Q: What does DFT-r2SCAN give for YLu3S4Te2 in C2?
A: The bulk modulus B is 52 GPa.

Q: What does DFT-r2SCAN give for a neutral missing Cu atom (site 1 of 2) in Al2 Cu2 Ir1 Pt1 Ti2 in P-4m2 (relative to the pure elements, supercell of 32 atoms)?
A: The energy of formation is 0.18 eV.

Q: What does r2SCAN+SOC give for neutral Ta on the Mo site (site 2 of 3) in Mo3 Nb2 Ta1 in Pmma (periodic cell with 24 atoms)?
A: The electronic density of states near the Fermi level (within about 0.4 eV) is 0.771 states/eV per atom.

Task: estimate the DFT-r2SCAN result for neutral Sb on the Mn site in Mn2 Pd5 Sb1 in Pbam (periodic cell with 32 atoms).
Answer: electronic density of states near the Fermi level (within about 0.4 eV) 0.401 states/eV per atom, spin polarisation near the Fermi level -0.31 %, total magnetic moment per cell 4.822 Bohr magnetons and largest local spin magnetic moment μ_spin 4.218 Bohr magnetons

Q: What does DFT-PBEsol give for substitutional Co on the Pt site in Mo1 Pt3 Ru3 Ta1 in P-6m2 (on 1 of 9 sublattice sites)?
A: The ΔE_sub is 0.56 eV.

Task: estimate the DFT-PBEsol result for neutral interstitial Ti in Pt3 Ti2 Zr3 in P63/mcm (relative to the pure elements, supercell of 32 atoms).
Answer: energy of formation 2.25 eV

Task: estimate the OFR2 result for N1 O1 Ti10 in P-1 (remark: doubtful: it includes the strain energy of another functional's geometry).
Answer: formation energy referenced to the C2/c phases of Ti5O and Ti5N -2.658 meV/atom

Q: What does DFT-PBEsol give for a (11-20) slab of N4 Nb1 W2 Zr1 in P-6m2 (4.4 Å thick film)?
A: The electronic density of states near the Fermi level (within about 0.2 eV) is 0.524 states/eV per atom.

Q: What does DFT-PBEsol give for a (100) slab of C1 Ge2 Mo2 Y2 in C2/m (9.2 Å thick film)?
A: The surface energy γ is 2.46 J/m².

Task: estimate the DFT-PBEsol result for a (110) slab of Se1 Sn1 in I4/m (12.1 Å thick film).
Answer: VBM depth below vacuum 5.26 eV
Experimentally, Se1 Sn1 (orthorhombic (GeS-type, Pnma)) has an ionisation energy of 4.92 eV ((100) face, XPS secondary cut-off).

Q: What does DFT-r2SCAN give for substitutional Cd on the Cu site in Ca1 Cu1 O2 in P4/mmm (on 1 of 8 sublattice sites)?
A: The ΔE_sub is 0.41 eV.

Q: What does DFT-r2SCAN give for the (110) surface of HfTa5Mo4 in P4/mmm (9.1 Å film)?
A: The work function φ is 4.59 eV.

Task: estimate the DFT-HSE06 result for substitutional Ga on the Sn site in Ba1 In2 Ir4 Sn4 in I-42m (on 1 of 12 sublattice sites) (remark: doubtful: it includes the strain energy of another functional's geometry).
Answer: ΔE_sub 0.51 eV

Q: What does DFT-PBEsol give for substitutional Zr on the vanadium site in L12 VCo3 (on 1 of 8 sublattice sites)?
A: The ΔE_sub is 0.41 eV.

Q: What does DFT-PBEsol give for Bi1 Lu1 O4 in P2/c?
A: The a-axis length is 5.175 Å, the unit-cell edge length b is 5.390 Å, the lattice parameter c is 5.386 Å, the ρ is 9.907 g cm⁻³, the average nearest-neighbor distance is 2.096 Å and the interaxial angle β in the conventional cell is 91.64 deg.

Q: What does r2SCAN+D3(BJ) give for neutral Ti on the In site in In1 N2 Ti4 Zn1 in P-6m2 (relative to the pure elements, supercell of 32 atoms)?
A: The energy of formation is 0.63 eV.

Task: estimate the DFT-PBEsol result for a (001) slab of Al1 Cs1 Se2 in C2/c (22.2 Å thick film).
Answer: electron affinity χ 2.67 eV

Q: What does DFT-HSE06 give for a (010) slab of Br2 Cs1 F1 Sn1 in P21/m (6.6 Å thick film)?
A: The surface energy γ is 0.15 J/m².

Task: estimate the DFT-HSE06 result for a (010) slab of Al1 Ga1 In1 P3 in Cc (5.9 Å thick film).
Answer: average nearest-neighbor distance 2.368 Å, distance between the top and bottom atomic planes of the slab 4.275 Å and shortest nearest-neighbor distance 2.310 Å

Q: What does DFT (LDA) give for the (11-20) surface of pilsenite (Bi4Te3) in R-3m (11.2 Å film) (remark: doubtful: it includes the strain energy of another functional's geometry)?
A: The surface energy γ is 0.57 J/m².

Task: estimate the DFT-r2SCAN result for a neutral N-on-P antisite in InB4N4P in R3m (40-atom cell).
Answer: electronic density of states near the Fermi level (within about 0.4 eV) 0.117 states/eV per atom

Task: estimate the DFT-PBEsol result for a (010) slab of Ag1 Hg1 I1 S1 in P212121 (3.8 Å thick film).
Answer: electron affinity χ 3.60 eV

Q: What does HSE12s give for a (110) slab of Ir1 Nb8 in I4/mmm (20.5 Å thick film)?
A: The work function φ is 4.62 eV.

Q: What does DFT-HSE06 give for a (11-20) slab of C1 Hf2 Si1 in P63/mmc (6.5 Å thick film)?
A: The work function φ is 3.26 eV.